Simulation summary

When the mercury zinc sulfide HgZn4S5 [R3m, rhombohedral] is calculated with Stillinger-Weber (force field), the V/N is 20.8 Å³/atom.

When hexagonal close-packed zirconium is calculated with DFT-LDA, the V/N is 21.7 Å³/atom. As measured, it has a volume of 23.28 Å³/atom (diffraction).

When Ni3Cu3Sn2 intermetallic [R-3m, rhombohedral] (at p = 10 GPa) is calculated with DFT (PBEsol), the V/N is 12.6 Å³/atom.

When TiS [P63/mmc] is calculated with MACE-MPA-0 (machine-learned potential), the V/N is 14.8 Å³/atom. Measurements on TiS (P63/mmc) find a volume of 15.18 Å³/atom (diffraction).

When the tungsten chromium oxide W2CrO9 [P4/mmm, tetragonal] is calculated with DFT (r2SCAN), the V/N is 13.3 Å³/atom.

We ran SevenNet-0+D3(BJ) (machine-learned potential) on the scandium aluminum nitride Sc5AlN6 [C2/m, monoclinic] (uniaxial [100] strain of +0.5%) and found that its V/N is 10.7 Å³/atom.

When Ni3GeSi2 [P21/m, monoclinic] (+1% equibiaxial strain in (001)) is calculated with PET-OMat-S (machine-learned potential), the V/N is 12.3 Å³/atom.

When 21R-carborundum [R3m, rhombohedral] (-1.6% equibiaxial strain in (0001)) is calculated with PET-OMat-S (machine-learned potential), the V/N is 10.2 Å³/atom. When unstrained SiC (P3m1) is measured, the volume is 10.34 Å³/atom (diffraction).